Calculated properties

At the DFT-r2SCAN level, the (1 1 1) Sr2Ca6Ir surface (space group Fm-3m) (13.0 Å slab) shows a calculated band gap of 0.00 eV. According to r2SCAN+rVV10, vanadium substituting for Ta in Ta2O5 (space group Cmmm) (1/8 substitution) has a substitution energy of 2.54 eV. According to HISS, the (101) surface of ZrTaC2 (space group P4/nmm) (9.1 Å film) (remark: doubtful) has a work function of 4.02 eV. At the r2SCAN+D3(BJ) level, P substituting for S (PS) (site 3 of 4) in Ta2WMoS8 (space group Imm2) (1/16 substitution) shows a lattice constant a of 3.251 Å, a lattice constant b of 24.55 Å, a lattice constant c of 5.632 Å, a mean distance from the doped site to its 3 nearest neighbours of 2.440 Å and a change in volume per atom of 0.194 %. According to optB88-vdW, Hf2V3Rh (space group R-3m) has a density of states within about 0.4 eV of the Fermi level of 0.949 states/eV per atom. According to HISS, Co substituting for Ni (CoNi) in Ba3Ni2O6 (space group I4/mmm) (1/8 substitution) has a net spin moment of the cell of 13 μB and a largest spin moment on one atom of 3.258 μB. At the TASK level, a 2D sheet of ZrSe2 (space group R-3m) (thickness 1 layer) shows a calculated band gap of 1.28 eV. Measurements on ZrSe2 (P-3m1) find a band gap of 1.1 eV (film, doped, 1 layer, 300 K, ARPES). At the HISS level, a neutral vanadium vacancy (Vac_{V}) in Ti3VC2N2 (space group P4/mmm) (32-atom host supercell) shows a density of states within about 0.4 eV of the Fermi level of 0.259 states/eV per atom.